First-principles data

KMnGaAs₂ [I4̄m2] / r2SCAN linear response, Monte Carlo / AFM transition temperature T_N from linear-response Jij: 356 K
CsCoO₂ [Fdd2], transition: Néel / r2SCAN linear response, Monte Carlo / AFM transition temperature T_N from linear-response Jij: 753 K; vs expt.: CsCoO2 (Cmce): Néel temperature 423.7 K (by muon-spin relaxation)
KPdF3 [Pnma], transition: Néel / r2SCAN linear response, Monte Carlo / AFM transition temperature T_N from linear-response Jij: 709 K
Nd2NiO4 [I4/mmm] / r2SCAN linear response, Monte Carlo / AFM transition temperature T_N from linear-response Jij: 278 K; vs expt.: Nd2NiO4 (Cmce): Néel temperature 320 K (for Ni, roughly, of the Ni moments, by neutron diffraction, on a polycrystal)